[PBEsol] InLiTe2 (space group P-3m1, trigonal) (remark: without LO-TO splitting): highest zone-center phonon = 255 cm-1
[PBEsol] Cu3AgRu2 (space group Amm2, orthorhombic), at 1.5 GPa (remark: without LO-TO splitting): highest zone-center phonon = 242 cm-1
[MEAM (force field)] Co3Ni (space group Pm-3m), at 6 GPa (remark: without LO-TO splitting): highest zone-center phonon = 298 cm-1
[r2SCAN] Ag3Cd2 (space group Immm, orthorhombic) (remark: without LO-TO splitting): highest zone-center phonon = 141 cm-1
[PET-OMAD-S (machine-learned potential)] Mg2SrBa2Sb4 (space group C2/m, monoclinic), on the lattice of Ba2SrMg2As4 (remark: without LO-TO splitting): highest zone-center phonon = 295 cm-1
[r2SCAN] InAgMg2Se4 (space group I-42m, tetragonal), at 3 GPa (remark: without LO-TO splitting): highest zone-center phonon = 306 cm-1
[SG4] AlCa3N3 (space group P4/mmm, tetragonal), +2% uniaxial strain along [001] (remark: without LO-TO splitting): highest zone-center phonon = 935 cm-1
[r2SCAN+rVV10] Zr3S2SeTe3 (space group R3) (remark: without LO-TO splitting): highest zone-center phonon = 288 cm-1
[r2SCAN] Al2Cu2SeSTe2 (space group C2, monoclinic), +3% uniaxial strain along [010] (remark: without LO-TO splitting): highest zone-center phonon = 380 cm-1
[PBEsol] TaSe2F (space group Imma) (remark: without LO-TO splitting): highest zone-center phonon = 390 cm-1
[PET-OMat-S (machine-learned potential)] KLiMg2Bi2 (space group P4mm) (remark: without LO-TO splitting): highest zone-center phonon = 250 cm-1
[r2SCAN+D3(BJ)] HHgCl3 (space group P-1, triclinic), at 1.5 GPa (remark: without LO-TO splitting): highest zone-center phonon = 2604 cm-1
[SevenNet-l3i5 (machine-learned potential)] B4PAs2Sb (space group R3m, rhombohedral), -0.5% biaxial strain in the (11-20) plane (remark: without LO-TO splitting): highest zone-center phonon = 728 cm-1
[PBEsol] V3W2 (space group Fmmm, orthorhombic) (remark: without LO-TO splitting): highest zone-center phonon = 272 cm-1
[PBEsol] Mg3BN3 (space group P4/mmm), +2.4% shear strain between [110] and [001] (remark: without LO-TO splitting): highest zone-center phonon = 1740 cm-1
[HISS] CrV3 (space group P4/mmm, tetragonal) (remark: without LO-TO splitting): highest zone-center phonon = 353 cm-1
[PBE0] SnCa3F2 (space group Cmcm, orthorhombic) (remark: without LO-TO splitting): highest zone-center phonon = 401 cm-1
[MACE-MPA-0 (machine-learned potential)] Ru2V (space group Immm, orthorhombic) (remark: without LO-TO splitting): highest zone-center phonon = 184 cm-1
[HSE06] beta-Si3N4, +3.38% shear strain between [0001] and [11-20] (remark: without LO-TO splitting): highest zone-center phonon = 1078 cm-1 [expt.: unstrained Si3N4 (P63/m): highest zone-centre phonon 1047 cm⁻¹ (Raman)]
[r2SCAN] MgAgBr3 (space group R-3) (remark: without LO-TO splitting): highest zone-center phonon = 260 cm-1
[GFN1-xTB (tight binding)] Al3GaAs3Sb (space group P3m1, trigonal), -1.2% biaxial strain in the (0001) plane (remark: without LO-TO splitting): highest zone-center phonon = 403 cm-1
[LDA] CuNa2AsS4 (space group I-42m, tetragonal) (remark: without LO-TO splitting): highest zone-center phonon = 370 cm-1
[PBEsol] SnCd4SiO8 (space group F-43m, cubic) (remark: without LO-TO splitting): highest zone-center phonon = 742 cm-1
[r2SCAN] In4HgSb4S (space group R3m, rhombohedral) (remark: without LO-TO splitting): highest zone-center phonon = 299 cm-1